chalcopyrite zinc germanium arsenide (-2% uniaxial strain along [100]) was studied in mBEEF, where its computed minimum direct energy gap equals 0.569 eV. In experiments on unstrained ZnGeAs2 (I-42d), the band gap is 1.15 eV.
Within PET-OMAD-S (machine-learned potential), TaNb2VN4 in No. 25 is found to have a formation energy of -1.33 eV atom⁻¹.
Within GGA-PBEsol, TiTaN2 in No. 59 (remark: without LO-TO splitting) is found to have a maximum zone-center phonon frequency (no LO-TO splitting) of 690 cm-1.
Ga3B2As5 in No. 160 was studied in GGA-PBEsol, where its atomic volume equals 18.9 Å³ per atom.